Q: What does LDA give for PbAgO2 (P4/mmm)?
A: The cell volume per atom is 14 Å³/atom.

Task: estimate the PET-MAD-S 1.6+D3(BJ) (machine-learned potential) result for Cs4SiGeS6 (Cm) (at 2 GPa) (remark: without LO-TO splitting).
Answer: highest phonon wavenumber at q = 0 (without LO–TO splitting) 587 1/cm

Q: What does PBEsol give for Si₃C₂Ge (Imm2, #44) (remark: without LO-TO splitting)?
A: The highest phonon wavenumber at q = 0 (without LO–TO splitting) is 759 1/cm.

Task: estimate the r2SCAN result for Al₂CO (R3̄m, #166) (at 6 GPa).
Answer: relative change in volume ΔV/V0 -2.725 %

Q: What does r2SCAN give for Cd₂SeTe (P3m1, #156)?
A: The theoretical bandgap is 0.7 eV.

Q: What does HSEsol give for KLa₂NbO₆ (C2/m, #12) (+2% biaxial strain in the (001) plane)?
A: The theoretical bandgap is 5.2 eV.

Task: estimate the PET-OMat-S (machine-learned potential) result for Cu₄SnGeS₆ (Cm, #8) (+1% biaxial strain in the (100) plane).
Answer: total energy per atom referenced to zero strain 1.587 meV atom⁻¹ and half-trace of the in-plane stress tensor (compression negative) 1.290 GPa

Q: What does HSE06 give for Ba2WO5 (C2/c)?
A: The theoretical bandgap is 3.9 eV.
When Ba2WO5 (Pnma) is measured, the band gap is 3.9 eV (powder, UV-vis diffuse reflectance).

Q: What does MACE-MPA-0 (machine-learned potential) give for Nb₆InBi (Pm3̄, #200)?
A: The cell volume per atom is 19 Å³/atom.

Q: What does HSE06 give for Ta₃Sc₂Zn (P4/mmm, #123)?
A: The DOS within ~0.2 eV of EF is 0.753 states/eV per atom.

Task: estimate the r2SCAN result for cubic ZrC.
Answer: cell parameter a 4.711 Å, D_calc 6.557 g/cc and avg. NN distance rNN 2.356 Å
In the lab, ZrC (Fm-3m) shows a = 4.68 Å (fcc) and a density of 6.56 g/cm³ (cubic, theoretical).

Q: What does r2SCAN give for PbSi₅C₆ (P31m, #157) (remark: doubtful)?
A: The conduction-band effective mass is 0.79 m_0.

Q: What does PBEsol give for Ti₂Pt₂SnSi (R3m, #160)?
A: The harmonic average of the effective mass of holes over crystal directions is 0.755 m_0, the G_VRH is 66.47 GPa, the VRH-averaged elastic modulus E is 175.6 GPa, the elastic stiffness constant C11 is 259.3 GPa and the elastic stiffness constant C12 is 118.2 GPa.

Task: estimate the PBEsol result for Sr2PtH4 (I4/mmm) (+2% biaxial strain in the (001) plane).
Answer: cell volume per atom 14 Å³/atom

Task: estimate the r2SCAN result for HfNbN2 (P-3m1) (2 + 2 superlattice).
Answer: cell volume per atom 11 Å³/atom

Task: estimate the r2SCAN result for CaAu₂Si (R3̄m, #166) (on the lattice of CaCu2Si).
Answer: basal-plane ρλ 7.002 10⁻¹⁶ Ω m² and ρ0 × λ (∥ c) 38.29 10⁻¹⁶ Ω m²

Task: estimate the LDA result for ScSb₂Se₂S₂Br (C2/m, #12) (+2% uniaxial strain along [010]) (remark: without LO-TO splitting).
Answer: highest phonon wavenumber at q = 0 (without LO–TO splitting) 286 1/cm

Q: What does PBEsol give for KP3 (I4/mcm) (on the lattice of RbP3) (remark: doubtful)?
A: The static k value is 10.

Task: estimate the N12 result for ZrHfZn (I4mm).
Answer: bulk modulus B 108 GPa

Task: estimate the PBEsol result for AlB₂N₃ (I4̄m2, #119) (at 6 GPa).
Answer: cell volume per atom 7 Å³/atom

Q: What does r2SCAN give for Hf2SnVO8 (Cmm2)?
A: The largest on-site spin moment is 0.876 μB.

Task: estimate the r2SCAN result for FeMn₃B₂ (Fmm2, #42) (+2% biaxial strain in the (001) plane).
Answer: DOS within ~0.2 eV of EF 1.079 states/eV per atom, total energy per atom referenced to zero strain 8.449 meV atom⁻¹ and half-trace of the in-plane stress tensor (compression negative) 7.545 GPa

Q: What does rev-vdW-DF2 give for WMoS₃Se (P3m1, #156) (at 1 GPa)?
A: The theoretical minimum vertical band gap is 1.117 eV.

Task: estimate the PBEsol result for AgSnGaF₆ (P312, #149) (at 15 GPa).
Answer: lowest optical phonon frequency at Γ (imaginary shown as negative) -128.3 1/cm, direction-averaged optical dielectric constant 3.658 and static refractive index n(0) averaged over directions 1.913

Q: What does PBEsol give for AlGa₃S₂Te₄ (P1, #1)?
A: The longitudinal acoustic velocity (polycrystalline average) is 3.206 km s⁻¹, the transverse sound velocity vt of the polycrystalline aggregate is 1.912 km s⁻¹ and the Debye temperature derived from elastic moduli is 207.3 K.

Task: estimate the G0W0+BSE result for CsKH₂S₂ (Pm, #6) (-1% biaxial strain in the (100) plane).
Answer: binding energy Eb of the lowest-energy direct exciton 0.783 eV, lowest optically allowed excitonic transition energy 4.997 eV and n(589 nm) with excitonic effects 1.746

Task: estimate the HSE06 result for Na₄SrP₂ (R3̄m, #166) (remark: without LO-TO splitting).
Answer: highest phonon wavenumber at q = 0 (without LO–TO splitting) 261 1/cm

Q: What does HSE06 give for V4B2SnGe (P-6m2)?
A: The cell volume per atom is 13 Å³/atom.

Task: estimate the AM05 result for SrCaRu2Ge2 (P4mm).
Answer: DOS within ~0.2 eV of EF 0.376 states/eV per atom

Task: estimate the OFR2 result for CaAlLaGa (F4̄3m, #216) (on the lattice of CaMgLaGa).
Answer: DOS within ~0.2 eV of EF 0.715 states/eV per atom and mean Fermi speed 4.818 10⁵ m/s

Q: What does PBEsol give for Ir7Rh (Fm-3m)?
A: The lowest optical phonon frequency at Γ (imaginary shown as negative) is 112.9 1/cm, the electron-phonon coupling strength λ is 0.400 and the electronic mean free path at room temperature is 8.276 nm.

Q: What does AM05 give for Al₂SiSe (I4̄2d, #122) (on the lattice of Al2SiTe)?
A: The theoretical minimum vertical band gap is 1.256 eV.